crystal; symmetry; case; functional; remark; result; observed
Sc4PAsBi2; P2/m; +5.4% shear strain between [010] and [001]; r2SCAN-L; -; density of states within about 0.2 eV of the Fermi level 0.244 states/eV per atom; -
zircon-type LuO4P; -; uniaxial [001] strain of -1.5%; r2SCAN meta-GGA; -; "lowest optical phonon at the zone centre (negative if imaginary) 115.8 cm⁻¹; mean lattice thermal conductivity at 300 K 16.25 W/(m K); lattice thermal conductivity across the c axis at 300 K 14.58 W/(m K); lattice thermal conductivity along the c axis at 300 K 19.60 W/(m K); mean lattice thermal conductivity at 300 K with a single isotope of each element 16.27 W/(m K)"; unstrained LuO4P (I41/amd): thermal conductivity 11.97 W/(m K) (polycrystal, 98% dense, 293 K, from thermal diffusivity and specific heat)
Cu4SnGeS6; Cm; +3% biaxial strain in the (100) plane; PET-OMat-S (machine-learned potential); -; lowest optical phonon at the zone centre (negative if imaginary) 52.77 cm⁻¹; -
CeFe2Si2; I4/mmm, tetragonal; -; DFT (PBEsol); -; "density 6.919 g/cm³; mean distance to the nearest neighbour 2.419 Å; lattice constant a 3.965 Å; lattice constant c 9.404 Å; mean distance from the Ce site to its 18 nearest neighbours 3.117 Å"; a = 3.991, c = 9.881 Å (CeAl2Ga2 type, X-ray diffraction)
Hf3S2Se; Cmcm, orthorhombic; -; LAK; -; calculated band gap 0.00 eV; -
Cu4PdTa; F-43m, cubic; -; DFT (PBEsol); -; volume 12.6 Å³/atom; -
AgCuS; P63/mmc; on the lattice of NaCuS; HSE06 hybrid DFT; without LO-TO splitting; top optical phonon 217 cm-1; -
MgBeGe2P4; I-4; -1% biaxial strain in the (110) plane; PET-OMAD-S (machine-learned potential); -; lowest optical phonon at the zone centre (negative if imaginary) 106.1 cm⁻¹; -
Ti3Co2Cu; P4/mmm; +3% biaxial strain in the (001) plane, other dimensions held; r2SCAN meta-GGA; doubtful; lowest optical phonon at the zone centre (negative if imaginary) 106.6 cm⁻¹; -
N4TaW3; Pm, monoclinic; -; DFT (PBEsol); -; lowest optical phonon at the zone centre (negative if imaginary) 75.79 cm⁻¹; -
Co3HfIn3Zn3Zr2; Imm2, orthorhombic; -; r2SCAN meta-GGA; -; calculated band gap 0.00 eV; -
C2Hf3N2Nb; P-6m2, hexagonal; -; HSE06 hybrid DFT; -; energy of formation -1.15 eV/atom; -
Pt5Au; P2/m; -; DFT (PBEsol); -; volume 15.3 Å³/atom; -
InIr2Y2; Immm, orthorhombic; (100)-plane biaxial strain: +3%, cell clamped out of plane; DFT-LDA; -; "density of states within about 0.2 eV of the Fermi level 0.691 states/eV per atom; energy relative to the unstrained cell 31.41 meV/atom; mean in-plane stress, positive in tension 7.484 GPa"; -
K2MoOF5; I4mm; -; HSE06 hybrid DFT; doubtful: two programs disagree under PBEsol; volume 17.7 Å³/atom; -
BiInO8Ta2; P-1, triclinic; under biaxial strain of -1.6% in the (001) plane; r2SCAN meta-GGA; without LO-TO splitting; top optical phonon 871 cm-1; -
beta-HgS; F-43m; +3% biaxial strain in the (001) plane; r2SCAN meta-GGA; -; "energy relative to the unstrained cell 5.148 meV/atom; mean in-plane stress, positive in tension 1.063 GPa"; -
HgS6SeZn6; R3m, rhombohedral; -; PET-OMat-S (machine-learned potential); -; bulk modulus 63 GPa; -
AlIr2NbSr; I-4m2, tetragonal; -; PET-MAD-S 1.6 (machine-learned potential); -; "elastic constant C44 48.72 GPa; Poisson's ratio (Hill average) 0.322; longitudinal speed of sound in a polycrystal 4.423 km/s; transverse speed of sound in a polycrystal 2.265 km/s; elastic Debye temperature 277.3 K"; -
Br3I2NaTl4; C2/m, monoclinic; -; HSE06 hybrid DFT; -; "calculated smallest direct gap 3.429 eV; shear modulus (Hill average) 5.71 GPa; Young's modulus (Hill average) 14.89 GPa; Poisson's ratio (Hill average) 0.304; longitudinal speed of sound in a polycrystal 1.900 km/s; transverse speed of sound in a polycrystal 1.009 km/s"; -
Cd5CuPd2; Cmmm, orthorhombic; -; r2SCAN+SOC; -; density of states within about 0.2 eV of the Fermi level 0.301 states/eV per atom; -
CrPt10W; I4/mmm, tetragonal; -; HSE06 hybrid DFT; doubtful; energy of formation -0.17 eV/atom; -
Ag6ScY3; Amm2, orthorhombic; -; r2SCAN meta-GGA; -; energy of formation -0.29 eV/atom; -
CeO4Sn; P4/mmm, tetragonal; superlattice period 1 + 1; LAK; -; volume 12.5 Å³/atom; -